Calculated properties

We ran HSE06 on K4Mg3H10 [I4/mmm] and found that its calculated band gap is 4.12 eV.

When orthorhombic BaTm2Se4 [Pnma] is calculated with HSE06 (remark: 4f levels left out), the calculated band gap is 2.10 eV.

When orthorhombic ZnInSnS4 [Imma] is calculated with HSE06, the calculated band gap is 0.00 eV.

When monoclinic CaLa6Mg2 [C2/m] is calculated with r2SCAN, the calculated band gap is 0.00 eV.

When trigonal ZnPtSbO6 [P-31c] is calculated with HSE06, the calculated band gap is 0.00 eV.

When orthorhombic Ag2Ta2O3F6 [P2_12_12_1] is calculated with HSE06, the calculated band gap is 4.82 eV.

We ran HSE06 on cubic TaSBr [F-43m] and found that its calculated band gap is 0.81 eV.

When tetragonal Sr2Au4Ga3Sn [P-4m2] is calculated with r2SCAN, the calculated band gap is 0.00 eV.

When monoclinic NaSc(SO4)2 [C2/m] is calculated with HSE06, the calculated band gap is 6.18 eV.

We ran r²SCAN+rVV10 on hexagonal K3P [P6_3/mmc] and found that its calculated band gap is 0.59 eV.

When Rb2SrMgBr6 [P21/c] is calculated with HSE06, the calculated band gap is 5.55 eV.

When monoclinic C2H5O6P [P2_1/c] is calculated with HSE06, the calculated band gap is 7.08 eV.

When rhombohedral Cs3Rb3MgF8 [R-3m] is calculated with HSE06, the calculated band gap is 6.32 eV.

We ran HSE06 on triclinic BaAg2PuCl8 [P-1] and found that its calculated band gap is 1.28 eV.

When SrYCuTe3 [P21/m] is calculated with HSE06, the calculated band gap is 1.03 eV.

We ran HSE06 on triclinic C9H17CoN6 [P-1] and found that its calculated band gap is 5.73 eV.

Experimentally, Bi2HgS4 (C2/m) has a band gap of 1.41 eV (powder, diffuse reflectance). We ran HSE06 on grumiplucite (Bi2HgS4) and found that its calculated band gap is 1.70 eV.

When tetragonal Ti3MoZn2 [P4/mmm] is calculated with r2SCAN, the calculated band gap is 0.00 eV.

When monoclinic CaY2HfP4 [P2/m] is calculated with HSE06, the calculated band gap is 0.00 eV.

When trigonal NaMoTeO6 [P-31c] is calculated with HSE06, the calculated band gap is 1.74 eV.

We ran HSE06 on monoclinic C12H12CoN8 [P2_1/c] and found that its calculated band gap is 3.48 eV.

We ran r2SCAN on NaLiGeF6 [P312] and found that its calculated band gap is 7.37 eV.

When monoclinic MnTaSe4 [P2/m] is calculated with HSE06, the calculated band gap is 0.00 eV.

When trigonal Mn3Si2Te6 [P-31c] is calculated with HSE06, the calculated band gap is 1.13 eV.